Formula & Space group & Case & measured & Method & Result \\
\hline
AlB2-type HfB2 & P6/mmm & - & shear modulus 228 GPa, Young's modulus 500 GPa (298 K) & PET-OMAD-S (machine-learned potential) & shear modulus (VRH average) 207.8 GPa; VRH-averaged elastic modulus E 477.1 GPa; C11 538.1 GPa; C12 47.72 GPa; C13 127.0 GPa; C33 364.3 GPa \\
Mg2Si & Fm-3m & +3% uniaxial strain along [001] & unstrained Mg2Si (Fm-3m): shear modulus 47.6 GPa (Voigt average from measured stiffnesses), Poisson's ratio 0.18; unstrained Mg2Si (antifluorite, Fm-3m): Young's modulus 120 GPa & DFT-PBEsol & shear modulus (VRH average) 42.00 GPa; VRH-averaged elastic modulus E 99.13 GPa; E(ε) − E(0) 5.925 meV/atom; σ (uniaxial, tension positive) 3.196 GPa; ν_H 0.180; longitudinal wave speed c_L in a polycrystal 7.379 km/s \\
wurtzite InN & - & under an applied pressure of 6 GPa & InN (P63mc): C11 225 GPa (film, grazing-incidence inelastic x-ray scattering), C13 108 GPa (film, grazing-incidence inelastic x-ray scattering), C33 265 GPa (film, grazing-incidence inelastic x-ray scattering); InN (wurtzite, P63mc) at ambient pressure: C12 104 GPa (300 K) & DFT-PBEsol & shear modulus (VRH average) 51.21 GPa; VRH-averaged elastic modulus E 139.0 GPa; C11 237.2 GPa; C12 136.3 GPa; C13 116.8 GPa; C33 244.8 GPa \\
rock-salt LiBr & Fm-3m & - & shear modulus 15.02 GPa (NaCl structure, polycrystal, 298 K, Voigt-Reuss-Hill average of single-crystal constants, from single-crystal elastic constants), Young's modulus 37.67 GPa (NaCl structure, polycrystal, 298 K, Voigt-Reuss-Hill average of single-crystal constants, from single-crystal elastic constants), C11 39.4 GPa (300 K), C12 18.8 GPa (rock salt, single crystal), C44 19.1 GPa (rock salt, single crystal) & DFT-PBE & shear modulus (VRH average) 16.19 GPa; VRH-averaged elastic modulus E 40.17 GPa; C11 42.47 GPa; C12 17.51 GPa; C44 19.27 GPa; highest Γ-point phonon frequency of the simulation cell 170.3 1/cm \\
ordered Sc₀.₅Al₀.₅N & P-4m2 & - & - & DFT-PBEsol & shear modulus (VRH average) 58.11 GPa; VRH-averaged elastic modulus E 156.4 GPa; C11 295.4 GPa; C12 66.02 GPa; C13 143.9 GPa \\
C₂HfMoW & R3m & - & - & PET-MAD-S 1.6 (machine-learned potential) & shear modulus (VRH average) 131.8 GPa; VRH-averaged elastic modulus E 335.2 GPa; C11 405.8 GPa; C12 142.7 GPa; C13 171.2 GPa; C33 424.4 GPa \\
GaN₂Ta & P3m1 & - & - & MACE-MPA-0 (machine-learned potential) & shear modulus (VRH average) 50.47 GPa; VRH-averaged elastic modulus E 137.9 GPa; C11 265.2 GPa; C12 148.8 GPa; C13 125.5 GPa; C33 224.0 GPa \\
GaAl2P3 & I-4m2 & - & - & DFT-PBEsol & shear modulus (VRH average) 47.97 GPa; VRH-averaged elastic modulus E 121.4 GPa; C11 159.9 GPa; C12 34.79 GPa; C13 64.19 GPa \\